DFT results

r2SCAN+rVV10 gives SnGe (#166) a density of states within about 0.4 eV of the Fermi level of 0.108 states/eV per atom.
HSE gives a Ga atom occupying a Pt lattice site ($\mathrm{Ga_{Pt}}$) (site 2 of 3) in Sr$_2$Pt$_4$NiGe$_3$ (#115) (6.25% Ga-doped) a density of states within about 0.4 eV of the Fermi level of 0.459 states/eV per atom.
HSEsol predicts that a neutral Ir monovacancy ($\mathrm{V_{Ir}}$) in ScZrIrAg (#216) (32 atoms per supercell) has a density of states within about 0.4 eV of the Fermi level of 0.581 states/eV per atom.
BEEF-vdW predicts that Sc$_8$GaB$_{18}$ (#166) (distant dopant pair) has a density of states within about 0.4 eV of the Fermi level of 0.276 states/eV per atom.
v2-sregTM predicts that WMo$_2$CrN$_4$ (#156) (remark: doubtful: the average over energy may be far from the value at the Fermi level itself, and can even change the other way) has a density of states within about 0.4 eV of the Fermi level of 0.495 states/eV per atom.
BEEF-vdW gives a Ga atom occupying a Si lattice site ($\mathrm{Ga_{Si}}$) (next to 4 C) in Sn$_2$Si$_3$C$_2$Ge$_3$ (#119) (1 of 15 replaced) a density of states within about 0.4 eV of the Fermi level of 0.097 states/eV per atom.
r²SCAN predicts that an Al atom occupying an Au lattice site ($\mathrm{Al_{Au}}$) in A15 V$_3$Au (#223) (1 of 8 replaced) has a density of states within about 0.4 eV of the Fermi level of 1.211 states/eV per atom.
TM predicts that a neutral Sn antisite on the Sb site ($\mathrm{Sn_{Sb}}$) in AuSnSb (#156) (27 atoms per supercell) (remark: doubtful) has a density of states within about 0.4 eV of the Fermi level of 0.518 states/eV per atom.
DFT-LDA gives hexagonal Ni$_3$Sn a density of states within about 0.4 eV of the Fermi level of 0.847 states/eV per atom.
r²SCAN predicts that Ca$_2$Ag$_2$Al$_5$Ga (#38) has a density of states within about 0.4 eV of the Fermi level of 0.323 states/eV per atom and an energy of mixing from CaAgGa3 and CaAgAl3 in the I4mm structure of -30.15 meV/atom.
GGA-PBEsol gives CaAu$_2$ (#74) a density of states within about 0.4 eV of the Fermi level of 0.334 states/eV per atom.
HSE predicts that Ni2In-type MnCoGe has a density of states within about 0.4 eV of the Fermi level of 0.278 states/eV per atom, a spin polarisation near the Fermi level of -22.00 % and a largest spin moment on one atom of 3.905 μB. When it is measured, the ordered moment is 2.4 μB (hexagonal Ni2In-type, for Mn, NMR).